Simulation summary

Within DFT (r2SCAN), cubic tungsten sulfide WS3 (space group Pm-3m) (+4.5% biaxial strain in the (001) plane) is found to have a calculated density of 4.260 g/cm^3, a mean nearest-neighbor separation of 2.367 angstrom, a shortest center-to-vertex distance in the S coordination polyhedron of 2.295 angstrom, a largest S–ligand distance in the first coordination shell of 2.438 angstrom and a perpendicular strain ε_⊥ along the (001) normal of -1.616 %. rhombohedral indium aluminum nitride InAlN2 (space group R3m) (+0.8% uniaxial strain along [0001]) was studied in DFT (PBE), where its a equals 3.326 angstrom, its unit-cell edge length c equals 33.40 angstrom, its calculated density equals 5.287 g/cm^3, its mean nearest-neighbor separation equals 1.992 angstrom, its shortest center-to-vertex distance in the Al coordination polyhedron equals 1.877 angstrom and its largest Al–ligand distance in the first coordination shell equals 2.011 angstrom. Within PET-OMAD-S (machine-learned potential), orthorhombic TaTi3Si2Ge2 (space group Pmmm) is found to have a volume per atom of 15 Å^3/atom. Within DFT (PBEsol), cubic intermetallic NiIr (space group Pm-3m) (at 1.5 GPa) is found to have a volume per atom of 12 Å^3/atom. rhombohedral Nb2CSi (space group R-3m) was studied in DFT (PBE), where its ΔH_f equals -0.4 eV/atom. cubic intermetallic CoFe (space group Pm-3m) was studied in DFT (PBE), where its volume per atom equals 12 Å^3/atom. Experiment gives it a volume of 11.66 Å³/atom (diffraction). tetragonal TaSbO5 (space group I4mm) was studied in r2SCAN+rVV10 (remark: doubtful), where its m_e* equals 1.00 m0. tetragonal CrFe4B2Si (space group I4/mcm) (at 2.5 GPa) was studied in DFT (PBEsol), where its a equals 5.503 angstrom, its unit-cell edge length c equals 9.981 angstrom, its calculated density equals 7.144 g/cm^3, its mean nearest-neighbor separation equals 2.087 angstrom, its shortest center-to-vertex distance in the Fe coordination polyhedron equals 2.098 angstrom and its largest Fe–ligand distance in the first coordination shell equals 2.137 angstrom. Within DFT (PBEsol), a sheet of nickel selenide NiSe (+1% biaxial strain in its plane) is found to have a computed band gap of 0.0 eV. A sheet of PbSO4 was studied in PW91, where its electron affinity equals 3.1 eV. rock-salt InN (space group Fm-3m) was studied in GFN1-xTB (tight binding), where its polycrystalline P-wave velocity equals 5.444 km s⁻¹, its polycrystalline transverse sound velocity equals 3.115 km s⁻¹ and its Debye temperature from elastic wave velocities equals 423.8 K. As measured, InN (wurtzite, P63mc) has a Debye temperature of 660 K (calorimetric, calorimetry). Within DFT (r2SCAN), rhombohedral lead scandium titanium oxide PbSc2TiO6 (space group R32) is found to have a ΔH_f of -2.9 eV/atom. AgInV2O6 (space group P4/mmm) was studied in PET-OMat-S (machine-learned potential), where its frequency of the lowest Γ-point optical mode (negative values denote imaginary frequencies) equals -167.3 1/cm. double perovskite LiBa2ReO6 was studied in DFT (PBE), where its volume per atom equals 14 Å^3/atom. trigonal yttrium scandium aluminum nitride YScAlN3 (space group P3m1) was studied in WC, where its computed band gap equals 0.2 eV. Within DFT (r2SCAN), trigonal magnesium zinc oxide Mg2ZnO3 (space group P-3m1) (+1.6% uniaxial strain along [0001], other dimensions held) is found to have a mean nearest-neighbor separation of 2.115 angstrom, a shortest center-to-vertex distance in the O coordination polyhedron of 2.106 angstrom and a largest O–ligand distance in the first coordination shell of 2.147 angstrom.